Task: estimate the PBEsol result for ordered Mg<sub>0.75</sub>Zn<sub>0.25</sub>Se in #187.
Answer: bulk modulus 54 GPa

Q: What does SevenNet-0 (machine-learned potential) give for La<sub>2</sub>Fe<sub>3</sub>AuSi<sub>4</sub> in #115 (remark: not the ground state)?
A: The bulk modulus is 112 GPa.

Q: What does MACE-MPA-0 (machine-learned potential) give for NaLaZr<sub>2</sub>O<sub>6</sub> in #123?
A: The bulk modulus is 166 GPa.

Task: estimate the PBE result for Co<sub>3</sub>Fe in #221.
Answer: bulk modulus 204 GPa

In the lab, GaP (F-43m) shows a bulk modulus of 88.7 GPa.
Q: What does PBE give for B1 GaP?
A: The bulk modulus is 80 GPa.

Q: What does PET-OMat-S (machine-learned potential) give for Fe<sub>2</sub>CoMn in #160?
A: The bulk modulus is 122 GPa.

Task: estimate the SevenNet-l3i5 (machine-learned potential) result for ScTaFe2 in Fm-3m (on the lattice of TiTaFe2).
Answer: bulk modulus 226 GPa

Q: What does PBEsol give for RbAlH<sub>4</sub> in #119?
A: The bulk modulus is 11 GPa.

Q: What does MACE-MPA-0 (machine-learned potential) give for CSi<sub>11</sub> in #156?
A: The bulk modulus is 88 GPa.

Task: estimate the LDA result for ordered In<sub>0.5</sub>Ga<sub>0.5</sub>N in #156.
Answer: bulk modulus 166 GPa

Q: What does PBE give for In<sub>2</sub>MoO<sub>6</sub> in #136?
A: The bulk modulus is 162 GPa.

Q: What does PBE give for AgAlSeS in #24?
A: The bulk modulus is 57 GPa.

Task: estimate the PET-MAD-S 1.6 (machine-learned potential) result for Cs<sub>2</sub>RbBiH<sub>6</sub> in #225.
Answer: bulk modulus 16 GPa

Q: What does MACE-MPA-0 (machine-learned potential) give for InAlSe3 in C2/m?
A: The bulk modulus is 46 GPa.

Q: What does SevenNet-0 (machine-learned potential) give for Ir<sub>2</sub>NiAgAl<sub>4</sub> in #65?
A: The bulk modulus is 157 GPa.

Task: estimate the PET-OMAD-S (machine-learned potential) result for SnZrN<sub>2</sub> in #46.
Answer: bulk modulus 76 GPa

Task: estimate the PBEsol result for TaCo<sub>2</sub>Al in #123.
Answer: bulk modulus 217 GPa

Q: What does PBE+D3(BJ) give for MoAsBr in #160?
A: The bulk modulus is 57 GPa.

Q: What does PET-OMAD-S (machine-learned potential) give for LaMg4Si3 in P4/mmm?
A: The bulk modulus is 60 GPa.

Task: estimate the SevenNet-0 (machine-learned potential) result for CuAu-type NaBi.
Answer: bulk modulus 23 GPa

Q: What does PET-OMat-S (machine-learned potential) give for TaMoIrAg in Pmm2?
A: The bulk modulus is 218 GPa.

Q: What does MACE-MPA-0+D3(BJ) (machine-learned potential) give for BiSbSeTe<sub>2</sub> in #11?
A: The bulk modulus is 34 GPa.

Task: estimate the optB88-vdW result for gamma′-NbCo<sub>3</sub> (at 7.5 GPa).
Answer: bulk modulus 273 GPa

Q: What does PBEsol give for Ag2In2TeSe3 in Fmm2?
A: The bulk modulus is 51 GPa.